Calculated properties

VGe2 (P6222), (11-20) surface | r²SCAN | E_vac − E_F 4.19 eV
MgCu4Sn-type Ni4MgGd | r²SCAN | bulk elastic modulus 131 GPa
zinc-blende InSb (F-43m) | the RPA on the bulk modulus (on r2SCAN's orbitals) | bulk modulus in the random-phase approximation 48 GPa [expt.: bulk modulus 46.6 GPa (300 K, from measured elastic constants)]
trigonal Bi2SbTe3 (#164) | r2SCAN+rVV10 | net magnetic moment μ 0.00 μB per atom
monoclinic cadmium tetraphosphide (#14) | r²SCAN | cell volume per atom 20.7 A^3/atom [expt.: volume 20.67 Å³/atom (diffraction)]
Ti3ZnN (Cmcm) | r²SCAN | modulus of rigidity 106 GPa | E-modulus 260 GPa
cubic SnSc3B (#221) | r2SCAN+rVV10 | bulk elastic modulus 90 GPa
triclinic Ti2Mn3Li5O10 (#2) | r2SCAN+U | cell volume per atom 9.5 A^3/atom
Suzuki-type MgNa6Cl8 | r²SCAN | ρ 2.13 g/cm³ | energy above the convex hull of competing phases -5 meV/atom | cohesive energy (E_coh) 3.35 eV/atom
B19 IrMo | r²SCAN | enthalpy of formation -0.34 eV/atom
hexagonal HgRbAs (#194) | r2SCAN+rVV10 | bulk elastic modulus 31 GPa
V5Pt (C2/m), (40-1) surface | r²SCAN | surface formation energy 3.02 J/m²
monoclinic CoMn3P4 (#6) | r²SCAN | bulk elastic modulus 124 GPa
monoclinic SnNiSb (#14) | r²SCAN | modulus of rigidity 27 GPa | E-modulus 74 GPa
TmNiO3 (Pnma) | r²SCAN (remark: 4f moments left out) | net magnetic moment μ 0.20 μB per atom
tetragonal ZnAg2SiTe4 (#121) | r²SCAN | modulus of rigidity 16 GPa | E-modulus 44 GPa
La2NiGa (P21/m) | r2SCAN+DMFT at 600 K with a fixed double counting, paramagnetic | paramagnetic DMFT band gap 0.0 eV | DMFT mass enhancement 1/Z 1.05 | Sommerfeld parameter γ per f.u. in dynamical mean-field theory (DMFT) 7.2 mJ/(mol K²) | maximum instantaneous local moment along a single axis (DMFT) 0.99 Bohr magnetons | maximum persistent local moment μ_loc (one Cartesian component, paramagnetic DMFT) 0.03 Bohr magnetons
orthorhombic GaLi3Cs2O4 (#72) | r²SCAN | enthalpy of formation -1.92 eV/atom
C15 ZrZn2 (Fd-3m), no spin | r²SCAN | cell volume per atom 16.5 A^3/atom [expt.: ZrZn2 (Fd-3m): volume 16.86 Å³/atom (diffraction)]
tetragonal Ca2Sb (#139) | r2SCAN+rVV10 | bulk elastic modulus 39 GPa
B3 beryllium telluride | r2SCAN+rVV10 | bulk elastic modulus 61 GPa [expt.: bulk modulus 66.8 GPa]
beta-tricalcium dinitride, (11-20) face | r²SCAN | surface formation energy 1.07 J/m²
Nb4FeP (I422), (332) surface | r²SCAN | E_vac − E_F 4.07 eV
monoclinic V4Ni2O9 (#9) | r2SCAN+U | enthalpy of formation -2.14 eV/atom